Calculations on Zr2NbN3 [P-6] with PBEsol yield a calculated electronic band gap of 0.0 eV. With PBEsol, we obtain for wurtzite ZnO [P63mc] (+0.75% biaxial strain in the (0001) plane) a length of lattice vector a of 3.256 Å, a cell length c of 5.175 Å, a mass per unit volume of 5.690 g cm⁻³, a mean NN distance of 1.975 Å, a shortest Zn–neighbor distance in the first coordination shell of 1.975 Å and a first-shell Zn bond distance (max.) of 1.982 Å. Measurements on unstrained ZnO (P63mc) find a = 3.25, c = 5.204 Å (bulk) and a density of 5.606 g/cm³ (bulk). With PW91, we obtain for Ta2Nb3MoC6 [P3m1] (-1% biaxial strain in the (11-20) plane) a D(E) averaged from about 0.4 eV below to about 0.4 eV above E_F of 0.369 states/eV per atom. Calculations on CaCdPd5Zn5 [P3m1] with WC yield a calculated electronic band gap of 0.0 eV. With rev-vdW-DF2, we obtain for VReS2Te2 [P-6m2] (on the lattice of MoReS2Te2) a net magnetic moment μ of 0.1 Bohr magnetons per atom. Calculations on RbYCrO4 [P4/nmm] with r2SCAN yield a net magnetic moment μ of 0.0 Bohr magnetons per atom. Calculations on PdCuNiSn [F-43m] (at 2.5 GPa) with PBEsol yield a length of lattice vector a of 6.068 Å, a mass per unit volume of 10.33 g cm⁻³, a mean NN distance of 2.627 Å, a shortest Sn–neighbor distance in the first coordination shell of 2.627 Å, a first-shell Sn bond distance (max.) of 2.627 Å and a (V − V_0)/V_0 of -1.447 %. Calculations on Y3Sc3InN7 [R3m] with r2SCAN yield a calculated electronic band gap of 0.7 eV. Calculations on zinc-blende CdTe [F-43m] (-0.8% uniaxial strain along [001]) with MACE-MPA-0 (machine-learned potential) yield a volume per atom of 37 Å³/atom. When unstrained CdTe (F-43m) is measured, the volume is 34.01 Å³/atom (diffraction). Calculations on zinc blende SiSn with AM05 yield a calculated minimum direct band gap of 0.598 eV. With PET-MAD-S 1.6 (machine-learned potential), we obtain for Nb4CS3 [P3m1] a VRH shear modulus G of 89.92 GPa, a VRH-averaged elastic modulus E of 231.2 GPa, a single-crystal elastic constant C11 of 267.9 GPa, a single-crystal elastic constant C12 of 110.2 GPa, a single-crystal elastic constant C13 of 141.9 GPa and a single-crystal elastic constant C33 of 304.9 GPa. Calculations on Ba2HfPbO6 [P4/mmm] with LDA (remark: doubtful: it includes the strain energy of another functional's geometry) yield a heat of formation of -2.9 eV per atom. Calculations on TiNbCSi [R3m] with r2SCAN yield a D(E) averaged from about 0.2 eV below to about 0.2 eV above E_F of 0.582 states/eV per atom and a mean Fermi velocity ⟨v_F⟩ of 4.320 10⁵ m/s. Calculations on TaNbC2 [P-6m2] with WC (remark: doubtful: it includes the strain energy of another functional's geometry) yield a heat of formation of -0.6 eV per atom. With MACE-MPA-0 (machine-learned potential), we obtain for CsVMo2O8 [P-3m1] (at 2 GPa) a volume per atom of 19 Å³/atom. In experiments on CsVMo2O8 (P-3m1) at ambient pressure, the volume is 18.45 Å³/atom (diffraction). With PET-OMat-S (machine-learned potential), we obtain for KCuWN2 [P-4m2] a volume per atom of 17 Å³/atom. Calculations on HfTiZr2O8 [I-42m] (+1% biaxial strain in the (100) plane) with PBEsol yield a volume per atom of 11 Å³/atom. Calculations on NaMg14Nb [P-6m2] (+3% biaxial strain in the (11-20) plane) with PBEsol yield a D(E) averaged from about 0.4 eV below to about 0.4 eV above E_F of 0.563 states/eV per atom and an avg. in-plane stress (+ = tension) of 2.118 GPa. Calculations on In2GaSb3 [Imm2] with LDA yield a minimum optical phonon frequency ω_min at the Γ point (imaginary modes negative) of 42.16 1/cm. With r2SCAN, we obtain for HfCoNiSi2 [I-4m2] (-1.6% biaxial strain in the (001) plane) a volume per atom of 13 Å³/atom. With GFN1-xTB (tight binding), we obtain for TlIn3As4 [P3m1] a volume per atom of 29 Å³/atom. With PET-OMat-S (machine-learned potential), we obtain for Pt3PdGe2Si2 [Pm] a minimum optical phonon frequency ω_min at the Γ point (imaginary modes negative) of 35.13 1/cm. Calculations on Sc4In3GaN8 [Pm] with PBEsol yield a heat of formation of -1.0 eV per atom. Calculations on fluorite-type SnO2 [Fm-3m] with PBE yield a VRH shear modulus G of 55.47 GPa, a VRH-averaged elastic modulus E of 151.4 GPa, a single-crystal elastic constant C11 of 468.0 GPa, a single-crystal elastic constant C12 of 45.62 GPa, a single-crystal elastic constant C44 of 12.00 GPa and a ν_H of 0.365. Experiment gives SnO2 (P42/mnm) a shear modulus of 101 GPa (single crystal, Voigt-Reuss-Hill average of ultrasonic elastic constants), a Young's modulus of 263 GPa (298 K) and a Poisson's ratio of 0.29 (298 K). With PBEsol, we obtain for GaAlO3 [R-3c] (at 2.5 GPa) a volume per atom of 9 Å³/atom. With PBEsol, we obtain for epsilon-HfH2 [I4/mmm] a D(E) averaged from about 0.2 eV below to about 0.2 eV above E_F of 0.165 states/eV per atom and a mean Fermi velocity ⟨v_F⟩ of 5.156 10⁵ m/s. Calculations on YScAlN3 [C2/m] with PET-OMAD-S (machine-learned potential) yield a minimum optical phonon frequency ω_min at the Γ point (imaginary modes negative) of -213.5 1/cm. Calculations on MgZnO2 [R-3m] (+1.2% uniaxial strain along [0001]) with PBE+D3 yield an orientationally averaged effective hole mass (harmonic average) of 1.091 m₀, an energy relative to the unstrained structure of 1.031 meV atom⁻¹ and a σ_uniaxial (tensile > 0) of 2.850 GPa. Calculations on Al2O3 [R3m] with r2SCAN yield an orientationally averaged effective hole mass (harmonic average) of 0.805 m₀. Calculations on CaPbNb2O6 [P4/mmm] with PBEsol yield a volume per atom of 13 Å³/atom. With PET-OMat-S (machine-learned potential), we obtain for RbKDy2S4 [C2/m] (remark: without LO-TO splitting) a highest-frequency Γ mode without LO–TO splitting of 267 1/cm. With revPBE, we obtain for NiAuIn [P3m1] a D(E) averaged from about 0.4 eV below to about 0.4 eV above E_F of 0.558 states/eV per atom.